Computed values

Au$_{2}$Ga$_{2}$Se$_{3}$Te (C2) | r2SCAN (remark: without LO-TO splitting) | top optical phonon: 237 cm-1
CdSiN$_{2}$ (I$\bar{4}$2d), pressure: 5 GPa | PBEsol (remark: without LO-TO splitting) | top optical phonon: 922 cm-1
Sc2TiAlC (P4/mmm) | MACE-MPA-0 (machine-learned potential) (remark: without LO-TO splitting) | top optical phonon: 435 cm-1
RbLiGa$_{2}$S$_{4}$ (I$\bar{4}$), +3% biaxial (100) strain at constant perpendicular cell length | PET-OMAD-S (machine-learned potential) (remark: without LO-TO splitting) | top optical phonon: 344 cm-1
MgTiIr$_{2}$ (Fm$\bar{3}$m) | PET-OMAD-S (machine-learned potential) (remark: without LO-TO splitting) | top optical phonon: 353 cm-1
CsSiO6I (P312, no. 149) | PBEsol (remark: without LO-TO splitting) | top optical phonon: 744 cm-1
ZrSnS$_{2}$Te$_{2}$ (P3m1), +1.5% strain along the [11$\bar{2}$0] axis, no transverse cell relaxation | r2SCAN+D3(BJ) (remark: without LO-TO splitting) | top optical phonon: 298 cm-1
GaAl$_{2}$P$_{3}$ (Imm2) | PBEsol (remark: without LO-TO splitting) | top optical phonon: 440 cm-1
MgInBr$_{2}$Cl (P4/mmm), +3% uniaxial strain parallel to [110] | LDA (remark: without LO-TO splitting) | top optical phonon: 378 cm-1
C$_{3}$IN (P2$_{1}$/m), pressure: 6 GPa | rVV10 (remark: without LO-TO splitting) | top optical phonon: 2244 cm-1
1T-palladium diselenide, pressure: 10 GPa | rev-vdW-DF2 (remark: without LO-TO splitting) | top optical phonon: 241 cm-1; vs observed: PdSe2 (orthorhombic puckered pentagonal layered, Pbca) at ambient pressure: highest zone-centre phonon = 271.5 cm⁻¹ (300 K, Raman)
GaAlAs$_{2}$ (P3m1), biaxially strained by +1% in the (0001) plane | r2SCAN (remark: without LO-TO splitting) | top optical phonon: 356 cm-1
Sc$_{2}$In$_{2}$AlN$_{5}$ (R$\bar{3}$m) | r2SCAN (remark: without LO-TO splitting) | top optical phonon: 683 cm-1
In3GaAl2As6 (P3m1) | PET-MAD-S 1.6+D3(BJ) (machine-learned potential) (remark: without LO-TO splitting) | top optical phonon: 379 cm-1
Ga$_{5}$N$_{2}$As$_{3}$ (R3m), pressure: 3 GPa | r2SCAN (remark: without LO-TO splitting) | top optical phonon: 641 cm-1
TiP-type molybdenum monocarbide | PBEsol (remark: without LO-TO splitting) | top optical phonon: 713 cm-1
TaNi5 (Cmmm), -2.25% biaxial strain in the (001) plane, other dimensions held | r2SCAN (remark: without LO-TO splitting) | top optical phonon: 304 cm-1
TiSe (titanium monoselenide) (P6$_{3}$/mmc) | PBEsol+D3(BJ) (remark: without LO-TO splitting) | top optical phonon: 293 cm-1
TiNb$_{2}$Al$_{9}$ (Fmmm), pressure: 10 GPa | PBEsol (remark: without LO-TO splitting) | top optical phonon: 422 cm-1
Cs5AgO2Te (P4/mmm) | GAM (remark: without LO-TO splitting) | top optical phonon: 427 cm-1
Pb$_{2}$CdS$_{2}$Se (Cm), +3% biaxial (001) strain at constant perpendicular cell length | PBEsol (remark: without LO-TO splitting) | top optical phonon: 244 cm-1
Na$_{3}$H$_{2}$F (Immm) | r2SCAN (remark: without LO-TO splitting) | top optical phonon: 867 cm-1
zincblende aluminum antimonide, +1.5% biaxial (110) strain at constant perpendicular cell length | r2SCAN (remark: without LO-TO splitting) | top optical phonon: 306 cm-1; vs observed: unstrained AlSb (F-43m): highest zone-centre phonon = 319 cm⁻¹ (infrared reststrahlen reflectivity)
Pb$_{2}$HfGeN$_{4}$ (Cm) | PBEsol (remark: without LO-TO splitting) | top optical phonon: 797 cm-1
Ga$_{3}$Al$_{3}$TeSe$_{2}$S$_{3}$ (P31m), biaxially strained by -1% in the (0001) plane | HSE06+D3(BJ) (remark: without LO-TO splitting) | top optical phonon: 446 cm-1
Cs$_{2}$LiMoF$_{6}$ (Fm$\bar{3}$m) | PBEsol (remark: without LO-TO splitting) | top optical phonon: 485 cm-1
Hg$_{3}$S$_{2}$Te (Imm2) | PBEsol (remark: without LO-TO splitting) | top optical phonon: 267 cm-1
Ir$_{2}$TiAl$_{4}$ (R$\bar{3}$m) | PET-OMAD-S (machine-learned potential) (remark: without LO-TO splitting) | top optical phonon: 386 cm-1
MgZnSi2Sb3P (P1), +1.6% uniaxial strain along [001] | PET-MAD-S 1.6+D3(BJ) (machine-learned potential) (remark: without LO-TO splitting) | top optical phonon: 424 cm-1
BiAlPAs (P$\bar{4}$m2), lattice fixed to that of TlAlPAs | HSE06 (remark: without LO-TO splitting) | top optical phonon: 445 cm-1
Te (R-3), at 1.5 GPa | LDA (remark: without LO-TO splitting) | top optical phonon: 130 cm-1; vs observed: Te (phase not stated) at ambient pressure: highest zone-centre phonon = 142 cm⁻¹ (single crystal, 300 K, transverse mode, E perpendicular to c, infrared reflectivity oscillator fit)
Fe$_{3}$CoMn$_{2}$ (P4/mmm) | PBEsol (remark: doubtful; without LO-TO splitting) | top optical phonon: 280 cm-1